DFT results

Crystal	Symmetry	System	Method	Remark	Calculated band gap [eV]	measured
PdNi2Al	P4/mmm	2.5 GPa	PBEsol+DMFT	-	0.0	-
Sc2AgP2O	C2/m	on the lattice of La2AgP2O	HSE06	-	1.0	-
zinc-blende gallium(III) antimonide	-	+3% isotropic strain within the (110) plane	WC	-	0.0	unstrained GaSb (zinc blende, F-43m): band gap = 0.73 eV (300 K, direct)
MgZnSSe	R3m	-0.8% biaxial strain in the (10-10) plane	HSE06	-	3.1	-
Pb3Bi2S6	R-3m	-	DD-r²SCANH+SOC	-	0.7	-
HgMg3Te4	Amm2	-	v2-sregTM	-	1.2	-
HfPdCuIn	F-43m	+3% biaxial strain in the (110) plane	HSE03	-	0.0	-
Al6PSb5	P3m1	-	HSE06	-	0.8	-
Ag6In	C2/m	using the Ag6Al cell parameters	HSE06	-	0.0	-
In2Ga2P3Sb	Cmm2	-	sX-LDA	-	0.4	-
Al2BP2As	I-4m2	uniaxially strained by +1% along [100]	r²SCAN	-	1.0	-
CsCl-type IrAl	-	+0.75% isotropic strain within the (110) plane	M06-SX	-	0.0	-
Ti4VPd3	P4/mmm	-	HSE06	-	0.0	-
rhombohedral perovskite lanthanum gallium oxide	-	-	HSE06	-	5.5	LaGaO3 (orthorhombic perovskite, Pnma): band gap = 4.4 eV
MgZn3O4	I-42m	+1% axial strain along [100] at fixed cross-section	LDA	-	1.4	MgZn3O4 (alloy, P63mc): band gap = 3.83 eV (film, optical absorption)
Mg2KGaS4	I-42m	using the Mg2AgGaS4 cell parameters	HSE06	-	4.2	-
Ca2HfSnO6	C2/m	-	LDA	-	4.1	-
NiBi2	C2/m	at 1.5 GPa	HSE06	-	0.0	-
CdZn5Te6	R3m	-	DD-RSH-CAM	-	2.2	-
SnSi4	R-3m	using the GeSi4 cell parameters	HSE06	doubtful	0.3	-
InTaSe4	P2/c	uniaxially strained by +2% along [100]	HISS+SOC	-	0.4	-
LuAu5	F-43m	-	HSE06	-	0.0	-
Ca6SeTe2S3	C2	-	PBEsol	-	1.4	-
AgAlO2	Pna21	-	SCAN0	-	3.4	band gap = 2.95 eV (powder)